Calculated properties

CuS2TaO7 [Cmcm] was studied in GW (G0W0 from PBE), where its computed min. direct gap equals 2.473 eV and its median of the optical transition energies equals 9.534 eV.

C2Cl2FNS [P212121] was studied in HSE06+D3, where its computed min. direct gap equals 5.262 eV.

PbBeZnSe3 [P3m1] was studied in LDA (remark: doubtful: the gap is so narrow that the bands may be crossed or inverted), where its computed min. direct gap equals 0.871 eV.

hexagonal Y2O3 [P-3m1] was studied in HSE06, where its computed min. direct gap equals 6.081 eV. Measurements on Y2O3 (cubic bixbyite, Ia-3) find an optical gap of 5.71 eV (powder, diffuse reflectance).

Within r2SCAN50, SrAu2S2 [P-3m1] is found to have a computed min. direct gap of 2.431 eV.

MoSSe [P3m1] was studied in HSE06+D3(BJ), where its computed min. direct gap equals 1.440 eV.

Within r2SCAN, BiPO4 [I41/amd] is found to have a computed min. direct gap of 5.233 eV.

Within HSE06, Mg2Cd3S3Se2 [Imm2] (uniaxial strain ε = -1% along [001]) is found to have a computed min. direct gap of 2.389 eV, an E_strained − E_unstrained of 0.174 meV/atom and a uniaxial stress (tension positive) of -0.272 GPa.

Within rev-vdW-DF2, IBr3 [P-1] is found to have a computed min. direct gap of 0.854 eV.

Within GW (G0W0 from r2SCAN), GaBr2 [C2/m] (under an applied pressure of 6 GPa) is found to have a computed min. direct gap of 4.419 eV and a median of the optical transition energies of 8.815 eV.

Al2O3 [Pna21] was studied in GLLB-SC, where its computed min. direct gap equals 8.697 eV. As measured, Al2O3 (R-3c) has a band gap of 9.6 eV (XPS valence edge plus core-level electron energy loss onset).

As2STe2 [P2/m] was studied in HSE06+D3(BJ), where its computed min. direct gap equals 0.575 eV.

Within PBEsol, Sr2V2O7 [Cmcm] is found to have a computed min. direct gap of 1.196 eV. Measurements on Sr2V2O7 (P-1) find a band gap of 2.97 eV (powder, UV-visible absorption edge).

BaZnO2 [P3121] (-2.4% biaxial strain in the (10-10) plane, other dimensions held) was studied in mBJ, where its computed min. direct gap equals 4.326 eV.

Within TASK, BaZrN2 [P4/nmm] (uniaxial strain ε = +3% along [001]) is found to have a computed min. direct gap of 1.974 eV. As measured, unstrained BaZrN2 (P4/nmm) has a smallest direct gap of 1.99 eV (298 K, diffuse reflectance).

Ba4Mg4AsP3O2 [Amm2] (-3% (010) biaxial strain) was studied in HSE06, where its computed min. direct gap equals 0.789 eV and its mean in-plane stress (negative in compression) equals -4.502 GPa.

PN9 [R-3] was studied in LDA, where its computed min. direct gap equals 3.062 eV.

Within r2SCAN+SOC, YAgO2 [P63/mmc] is found to have a computed min. direct gap of 3.303 eV.

Within PBEsol, CsKNa2Mg4P4 [I4mm] is found to have a computed min. direct gap of 1.290 eV.

Within HLE17, Sn3HfS3Se5 [P3m1] (-1% (0001) biaxial strain) is found to have a computed min. direct gap of 1.312 eV.

KAlTe2 [P42/m] (+3% (001) biaxial strain) was studied in GW (G0W0 from r2SCAN), where its computed min. direct gap equals 4.319 eV.

In7GaSe4S4 [P3m1] (-3% biaxial strain in the (0001) plane) was studied in HSE06+D3(BJ), where its computed min. direct gap equals 1.946 eV.

K2HgTiSe4 [I-42m] was studied in r2SCAN, where its computed min. direct gap equals 2.032 eV.

CaO6Cl2 [C2/c] was studied in DD-r2SCANH, where its computed min. direct gap equals 9.026 eV.